Formula  Space group  System  Functional  Remark  Result  observed
ordered In$_{0.5}$Al$_{0.5}$P(010) surface  Pmc2$_{1}$  13.8 Å thick film  PET-OMat-S+D3(BJ) (machine-learned potential)  -  E$_{surf}$ 0.8 J m-2  -
chalcopyrite AgAlS$_{2}$(110) surface  -  8.0 Å thick film  HSE  -  theoretical lowest direct bandgap 3.307 eV  bulk AgAlS2 (I-42d): band gap = 3.13 eV (single crystal, room-temperature gap)
NbWS$_{2}$Se$_{2}$  P3m1  neutral V$_\text{W}$, 24-site supercell, all Δμ = 0 relative to the elemental phases  GGA-PBEsol  doubtful: it includes the strain energy of another functional's geometry  formation energy E$_{f}$ 5.2 eV  -
CaInAl$_{2}$As  P3m1  Si$_\text{Al}$ (4-fold site), 1 of 12 replaced  LDA  -  density of states within about 0.4 eV of the Fermi energy 0.371 states/eV per atom  -
ordered Sn$_{0.2}$Si$_{0.8}$C  R3m  -  GFN1-xTB (tight binding)  -  theoretical widest DOS gap near the Fermi level E$_{F}$ 1.641 eV; theoretical E$_{gap}$ (HOMO-LUMO) 1.641 eV  -
cubic K$_{2}$SiF$_{6}$  -  -  GGA-PBEsol  -  density 2.789 g/cm3; average nearest-neighbor distance 1.971 Å; length of lattice vector a 8.065 Å; mean nearest-neighbour (NN) distance of potassium for a coordination number of 12 2.867 Å  density = 2.75 g/cm³ (hieratite), a = 8.134 Å
AuAlSe$_{2}$  Pmn2$_{1}$  -  SevenNet-0+D3(BJ) (machine-learned potential)  without LO-TO splitting  highest Γ-point phonon frequency 359 cm⁻¹  -
ordered Sn$_{0.25}$Ge$_{0.5}$Si$_{0.25}$O$_{2}$  Cmm2  neutral Sn$_\text{Ge}$ (site 1 of 2), 24 atoms/cell  HSE  -  theoretical widest DOS gap near the Fermi level E$_{F}$ 3.543 eV; theoretical E$_{gap}$ (HOMO-LUMO) 3.543 eV  -
PbSO3  P21/m  -  HSE06@PBE  -  theoretical energy gap 4.4 eV  -
RuAl$_{2}$(110) surface  I4/mmm  4.4 Å thick film  WC  doubtful: it includes the strain energy of another functional's geometry  E$_{surf}$ 2.0 J m-2  -
ordered Al$_{0.75}$In$_{0.25}$  I4/mmm  Pb$_\text{Al}$ (site 2 of 2), 1 of 24 replaced  GGA-PBE  doubtful: it includes the strain energy of another functional's geometry  substitution energy 0.8 eV  -
Mg2Mn2N  P4/mmm  neutral Mn vacancy (10-fold site), 30-atom cell, from the pure elements  vdW-DF2  not the ground state; doubtful: it includes the strain energy of another functional's geometry  formation energy E$_{f}$ 1.0 eV  -
MnAuZn$_{2}$(110) surface  P4/mmm  7.8 Å thick film  LDA  -  WF 4.6 eV  -
NiZnSn$_{2}$(10$\bar{1}$0) surface  P$\bar{3}$m1  14.4 Å thick film  GGA-PBEsol  -  density of states within about 0.2 eV of the Fermi energy 0.437 states/eV per atom  -
HfSSe  -  free-standing 2D crystal, in-plane strain ε$_{xx}$ = ε$_{yy}$ = +2.4%  GGA-PBE  doubtful  ionisation energy 6.0 eV  -
CaGa$_{2}$  -  (10$\bar{1}$0) surface slab, thickness ≈ 8 Å, Al substituted for the outermost Ga  PBEsol+D3(BJ)  -  WF 4.5 eV  -
CoCuAl  F$\bar{4}$3m  -  EAM (force field)  -  softest optical mode frequency at q = 0 (negative if unstable) 204.3 cm⁻¹  -
alpha-PtO$_{2}$  P$\bar{3}$m1  -  HSE06@PBE  -  theoretical lowest direct bandgap 3.438 eV  -
In$_{3}$Ga$_{3}$PAs$_{5}$  P3m1  -  PET-OMat-S (machine-learned potential)  -  isotropic shear modulus μ (Hill approximation) 30.40 GPa; Young's modulus (Voigt–Reuss–Hill average) 76.60 GPa; elastic constant C$_{11}$ 94.98 GPa; elastic constant C$_{12}$ 36.70 GPa; elastic constant C$_{13}$ 24.83 GPa; elastic constant C$_{33}$ 116.1 GPa  -
ScInO3  R-3  -  LDA  -  orientationally averaged effective hole mass (harmonic average) 1.812 m₀  -
wurtzite SiGe  P63mc  (10-10) surface, 16.9 Å film, hydrogen-capped  GGA-PBEsol  -  electron affinity χ 3.7 eV  -
CoPd(001) surface  C2/m  8.7 Å thick film  GGA-PBEsol  -  WF 4.9 eV  -
ordered KNaSi$_{0.75}$Ge$_{0.25}$As$_{2}$  C2  -  GGA-PBEsol  doubtful  electron band mass 0.92 m₀  -
Ge4H  -  sheet, with Cl for the outermost H  r²SCAN  -  electron affinity χ 5.8 eV  -